Calculated properties

rigid-ion Morse (force field) run on GeSiO4 (space group F-43m) finished: average volume per atom = 18.9 Å3/atom
GGA-PBE run on Cs2Au2Br3Cl3 (space group Fmm2) finished: average volume per atom = 35.1 Å3/atom
DFT-LDA run on Te (space group Pm-3m) finished: average volume per atom = 31.0 Å3/atom [experiment: Te (P3221): volume 33.77 Å³/atom (diffraction)]
GGA-PBE run on eta-AuSn₄ (space group #68), +1.6% biaxial strain in the (010) plane finished: average volume per atom = 26.5 Å3/atom [experiment: unstrained AuSn4 (Aea2): volume 24.84 Å³/atom (diffraction)]
SevenNet-l3i5 (machine-learned potential) run on B2 MnNi (remark: not the ground state) finished: average volume per atom = 12.4 Å3/atom [experiment: volume 13.23 Å³/atom (diffraction)]
WC run on rock-salt PbSe (space group Fm-3m), -3% uniaxial strain along [111] finished: average volume per atom = 28.1 Å3/atom [experiment: unstrained PbSe (Fm-3m): volume 28.67 Å³/atom (298 K, diffraction)]
GFN1-xTB (tight binding) run on MoWSSe₃ (space group #156) (remark: doubtful: it relaxed to a cell whose proportions differ from the given one's by over 8%) finished: average volume per atom = 18.7 Å3/atom
PBE+D3(BJ) run on SnZnO₂ (tin zinc oxide) (space group #99) finished: average volume per atom = 16.7 Å3/atom
SevenNet-l3i5 (machine-learned potential) run on GeZnO₂ (space group #115) finished: average volume per atom = 15.0 Å3/atom
DFT-LDA run on InB₃N₂As₂ (space group #160), at 8 GPa finished: average volume per atom = 11.4 Å3/atom
GGA-PBE run on AuS (space group P63mc) finished: average volume per atom = 22.7 Å3/atom
r²SCAN run on B6O (space group R-3m) finished: average volume per atom = 7.3 Å3/atom [experiment: volume 7.34 Å³/atom (diffraction)]
PBE+D3(BJ) run on LaSbTe₄ (space group #187) finished: average volume per atom = 33.6 Å3/atom
GGA-PBEsol run on natisite-type lithium titanosilicate, +1.5% biaxial strain in the (001) plane finished: average volume per atom = 10.2 Å3/atom
rigid-ion Morse (force field) run on Sr₂TiSnO₆ (strontium titanium tin oxide) (space group #87), +1% uniaxial strain along [001] finished: average volume per atom = 12.8 Å3/atom
MACE-MPA-0 (machine-learned potential) run on CO₂ (carbon dioxide) (space group #180) finished: average volume per atom = 8.6 Å3/atom [experiment: CO2 (Pa-3): volume 14.82 Å³/atom (150 K, diffraction)]
SevenNet-l3i5 (machine-learned potential) run on Cs2NaAlCl6 (space group Fm-3m), -3% biaxial strain in the (001) plane finished: average volume per atom = 27.7 Å3/atom
MACE-MPA-0 (machine-learned potential) run on Ta₂O₅ (tantalum(V) oxide) (space group #55) finished: average volume per atom = 17.4 Å3/atom [experiment: Ta2O5 (Pmmm): volume 12.73 Å³/atom (diffraction)]
GGA-PBE run on Ge₇Si (space group #35), +1% biaxial strain in the (001) plane finished: average volume per atom = 24.4 Å3/atom
GGA-PBEsol run on TiS (space group P63/mmc), +2.25% biaxial strain in the (0001) plane finished: average volume per atom = 14.7 Å3/atom [experiment: unstrained TiS (P63/mmc): volume 15.18 Å³/atom (diffraction)]
revPBE run on CdZn₅O₆ (cadmium zinc oxide) (space group #8), +2.4% biaxial strain in the (100) plane finished: average volume per atom = 13.5 Å3/atom
DFT-LDA run on WMoO₆ (tungsten molybdenum oxide) (space group #123), at 6 GPa finished: average volume per atom = 13.1 Å3/atom
DFT-LDA run on SnHgSeTe (space group #160) finished: average volume per atom = 26.4 Å3/atom
BLYP run on HgBiO₂ (mercury bismuth oxide) (space group #194), at 6 GPa finished: average volume per atom = 19.0 Å3/atom